First-principles data

Crystal  Space group  Case  Functional  Remark  Result  measured
rhombohedral Mg2ZrTiO6  R3, No. 146  +1.2% (11-20) biaxial strain  GW (G₀W₀@PBEsol)  -  computed smallest direct gap 5.789 eV  -
triclinic Li2SnI4  P1, No. 1  P1 site ordering, fraction of unlike pairs = 38%  r2SCAN  doubtful: it includes the strain energy of another functional's geometry  formation energy -1.12 eV/atom  -
orthorhombic Ba2SrAu  Pmmn, No. 59  -  PBEsol  -  computed band gap 0.00 eV  -
La2AlInO6  R-3  on the lattice of La2ScAlO6  TASK  -  onset of strong absorption (10 per μm) 6.061 eV; reflectance at 589 nm 10.72 %; refractive index at 589 nm 1.974; extinction coefficient at 589 nm 0.000; refractive index at 193 nm 2.619; extinction coefficient at 193 nm 0.508  -
hexagonal FeGe  P6/mmm  -  PET-OMat-S (machine-learned potential)  -  elastic constant C44 69.95 GPa; Poisson's ratio (Hill average) 0.260; longitudinal speed of sound in a polycrystal 5.705 km/s; transverse speed of sound in a polycrystal 3.250 km/s; elastic Debye temperature 442.0 K  FeGe (cubic B20, P213): Debye temperature 390 K (single crystal, calorimetric, low-temperature specific heat)
hexagonal NiWAs2  P63/mmc, No. 194  lattice fixed to that of NiWP2  LDA  -  density of states within about 0.2 eV of the Fermi level 0.239 states/eV per atom  -
BeCd3S4  I-42m  +1% uniaxial strain along [110]  HSE06  -  computed smallest direct gap 2.696 eV; hole mass (harmonic mean over directions) 0.445 m_e; energy relative to the unstrained cell 0.432 meV/atom; uniaxial stress, positive in tension 0.718 GPa  -
cubic CuBSi4N4  P-43m, No. 215  -  PET-MAD-S 1.6+D3(BJ) (machine-learned potential)  -  volume 23.7 Å³/atom  -
rhombohedral WN2  R-3m, No. 166  -  BEEF-vdW  -  volume 10.0 Å³/atom  -
Sr2YFeO6  Fm-3m  -  PBEsol  -  lowest optical phonon at the zone centre (negative if imaginary) -131.3 cm⁻¹  -
SrCaAs4  C2/m  -  HSE06  -  density of states within about 0.2 eV of the Fermi level 0.259 states/eV per atom  -
tetragonal Tl3SeO4F  I4/mcm, No. 140  lattice fixed to that of K3SeO4F  HSE06@PBE  -  computed smallest direct gap 3.785 eV  -
3R-CaGe2  -  -  r2SCAN  -  elastic Debye temperature 369.9 K  -
tetragonal Pb3Cd2S5  I4/mmm, No. 139  -0.75% (100) biaxial strain  r2SCAN  -  computed band gap 0.82 eV  -
trigonal VZrS2Se2  P-3m1, No. 164  at 2 GPa  rev-vdW-DF2  -  computed band gap 0.00 eV  -
rhombohedral MgZn6S6Se  R3m, No. 160  -  r2SCAN  -  mean electron effective mass 0.19 m_e  -
trigonal GeSi3  P3m1, No. 156  -  PBEsol  -  volume 20.6 Å³/atom  -
hexagonal Zr3Ti3Sn2Ga  P-62m, No. 189  -  r2SCAN  -  computed band gap 0.00 eV  -
tetragonal GaAl4P5  I-4m2, No. 119  lattice fixed to that of GaAl4As5  r2SCAN  -  elastic constant C13 30.08 GPa; elastic constant C33 102.7 GPa; elastic constant C44 58.80 GPa; Poisson's ratio (Hill average) 0.156; longitudinal speed of sound in a polycrystal 7.029 km/s; transverse speed of sound in a polycrystal 4.487 km/s  -
tetragonal Sr2ZrPbO6  I4/m, No. 87  -  TM  doubtful: it includes the strain energy of another functional's geometry  formation energy -2.63 eV/atom  -
trigonal ZnSnSeTe  P3m1, No. 156  -  LDA  -  volume 27.8 Å³/atom  -
orthorhombic TaAu3  Pmmn, No. 59  -  SevenNet-0 (machine-learned potential)  -  volume 17.7 Å³/atom  -
monoclinic W2AlInS8  C2/m, No. 12  C2/m site ordering, fraction of unlike pairs = 0%  PBEsol  -  energy relative to the Cm order 8.109 meV/atom  -
ZrRuCoGa  F-43m  -  HISS  doubtful  computed smallest direct gap 0.597 eV  -